DFT results

1. Zn4Hg2Se3Te3 [P3m1], +2.25% shear strain between [11-20] and [0001]: SevenNet-l3i5 (machine-learned potential) (remark: without LO-TO splitting) highest zone-center phonon frequency 192 cm-1
2. ordered In0.75Ga0.25Sb0.25P0.75 [R3m], -1.5% biaxial strain in the (0001) plane: r²SCAN (remark: without LO-TO splitting) highest zone-center phonon frequency 317 cm-1
3. silicon(IV) selenide [P3121], -0.5% biaxial strain in the (0001) plane: GGA-PBEsol (remark: without LO-TO splitting) highest zone-center phonon frequency 431 cm-1; vs experiment: unstrained SiSe2 (bulk chain structure of edge-sharing tetrahedra, Ibam): highest zone-centre phonon = 515 cm⁻¹ (Raman)
4. Li2NaF3 [Immm], at 3 GPa: GGA-PBEsol (remark: without LO-TO splitting) highest zone-center phonon frequency 455 cm-1
5. Mg2AsCl [P3m1], +2.4% biaxial strain in the (0001) plane: GGA-PBEsol (remark: without LO-TO splitting) highest zone-center phonon frequency 326 cm-1
6. LaLu2ScO6 [P3m1]: MACE-MPA-0 (machine-learned potential) (remark: without LO-TO splitting) highest zone-center phonon frequency 585 cm-1
7. WSi3C4 [P3m1]: GGA-PBEsol (remark: without LO-TO splitting) highest zone-center phonon frequency 818 cm-1
8. ZrWTe8 [P422], on the lattice of TiWTe8: PET-MAD-S 1.6 (machine-learned potential) (remark: without LO-TO splitting) highest zone-center phonon frequency 198 cm-1